First-principles data

We ran DFT-PBEsol on a (110)-cut slab of Na2Se (about 10 Å thick) and found that its calculated Eg (direct) is 2.061 eV. In experiments on InGaO3 (β-Ga2O3 type, C2/m), the band gap is 3.3 eV (approximate). When InGaO3 (R-3) is calculated with HSE06@PBE, the calculated Eg (direct) is 3.480 eV. We ran PBE+D3(BJ) on a (010) film of InAl2P3 (about 12 Å thick ({110} on the underlying cubic axes), with Sb for the outermost P) and found that its calculated Eg (direct) is 0.873 eV. When Cd2AsI (P3m1, No. 156) is calculated with DFT-HSE06, the calculated Eg (direct) is 0.533 eV. In the lab, bulk PbFCl (P4/nmm) shows an optical gap of 4.59 eV (single crystal, transmission edge). We ran HSE06@PBE on the (100) surface of matlockite PbFCl (P4/nmm) (10.0 Å film) and found that its calculated Eg (direct) is 4.610 eV. We ran HSE06@PBE on a sheet of In3Ga3S2Se4 (Cm) (2 layers) and found that its calculated Eg (direct) is 1.892 eV. We ran DFT-PBE on the Al3P2As (100) surface (I-4m2, No. 119) (7.9 Å film) and found that its calculated Eg (direct) is 1.693 eV. As measured, GeS (Pnma) has a smallest direct gap of 1.6 eV (single crystal, room-temperature absorption). When orthorhombic GeS (Pnma, No. 62) is calculated with DFT-HSE06, the calculated Eg (direct) is 1.802 eV. We ran DFT-r2SCAN on LaSO (Cmce, No. 64) and found that its calculated Eg (direct) is 2.397 eV. We ran DFT-r2SCAN on the AlSc4N5 (110) surface (I4/mmm, No. 139) (6.6 Å film) and found that its calculated Eg (direct) is 0.885 eV. We ran HSE06@PBE on the GaIn2N3 (100) surface (Cmc2_1, No. 36) (10.4 Å film) and found that its calculated Eg (direct) is 1.290 eV. We ran DFT-PBE on the In3Lu2N5 (010) surface (Immm, No. 71) (9.5 Å film) (remark: doubtful) and found that its calculated Eg (direct) is 0.484 eV. When the AlIn2PAs2 (010) surface (Imm2, No. 44) (18.7 Å film) is calculated with BLYP, the calculated Eg (direct) is 0.810 eV. Experimentally, bulk InLiSe2 (Pna21) has a band gap of 2.85 eV. We ran DFT-PBE on the InLiSe2 (010) surface (Pna2_1, No. 33) (12.8 Å film) and found that its calculated Eg (direct) is 1.792 eV. We ran rev-vdW-DF2 on a sheet of SnBiSbTe4 (C2/m) (2 layers) and found that its calculated Eg (direct) is 0.419 eV. We ran HSE06@PBE on the K2GeF6 (10-10) surface (P-3m1, No. 164) (14.6 Å film) and found that its calculated Eg (direct) is 8.337 eV. When the InScN2 (110) surface (P4/mmm, No. 123) (6.8 Å film) is calculated with PBE0 (remark: doubtful: the step to a band edge, which was taken from another method's bands, may not hold here), the calculated Eg (direct) is 2.139 eV. When a (11-20) film of YAlO3 (about 8 Å thick (on the ordered crystal's own axes), with Se for the outermost O) is calculated with BLYP, the calculated Eg (direct) is 2.695 eV. We ran DFT-HSE06 on the AlSc2YN4 (010) surface (Cm, No. 8) (6.3 Å film) and found that its calculated Eg (direct) is 2.495 eV. Experiment gives bulk TaNO (P21/c) a smallest direct gap of 2.67 eV (powder, optical). We ran PBE0@PBE on the beta-TaNO (001) surface (5.1 Å film) and found that its calculated Eg (direct) is 3.952 eV. We ran DFT-PBE on the (100) surface of In2AlSb2As (Imm2) (8.8 Å film) and found that its calculated Eg (direct) is 0.980 eV. When ZrHfO4 (I4_1/a, No. 88) is calculated with HSE03, the calculated Eg (direct) is 5.712 eV. We ran rSCAN on ZrSSe (P3m1) and found that its calculated Eg (direct) is 1.508 eV. In the lab, InP (P63mc) shows a band gap of 1.42 eV (nanostructure, 300 K, photoluminescence). We ran HSE06@PBE on the (10-10) surface of wurtzite InP (P63mc) (10.9 Å film) and found that its calculated Eg (direct) is 1.558 eV. Experiment gives CaO (Fm-3m) a smallest direct gap of 6.88 eV (NaCl structure, 2 K, at X). We ran PBE0@PBE on CaO and found that its calculated Eg (direct) is 6.801 eV. When the CdBaSbF (100) surface (P4/nmm, No. 129) (4.6 Å film) is calculated with HSE06@PBE, the calculated Eg (direct) is 1.198 eV. When SnAg2BaSe4 (I222, No. 23) is calculated with DFT-PBE, the calculated Eg (direct) is 0.420 eV. Measurements on bulk Ge2SSe (alloy, Pnma) find a smallest direct gap of 1.38 eV (polarised absorption and photoreflectance). When a two-dimensional crystal of Ge2SSe (Pmc2_1, No. 26) (3 layers) is calculated with DFT (LDA), the calculated Eg (direct) is 1.014 eV. When a sheet of InSbSTe2 (R3m) (1 layer) is calculated with DFT (LDA), the calculated Eg (direct) is 0.800 eV. We ran B3LYP on a two-dimensional crystal of WSeTe (R3m, No. 160) (3 layers) and found that its calculated Eg (direct) is 1.164 eV. Experimentally, bulk InN (P63mc) has a band gap of 0.68 eV (300 K, direct). We ran DFT-PBE on the InN (10-10) surface (9.1 Å film) and found that its calculated Eg (direct) is 0.305 eV. In experiments on bulk ZnS (cubic, F-43m), the band gap is 3.8 eV (single crystal). We ran HSE06@PBE on the (110) surface of zinc-blende ZnS (F-43m) (11.6 Å film) and found that its calculated Eg (direct) is 3.407 eV.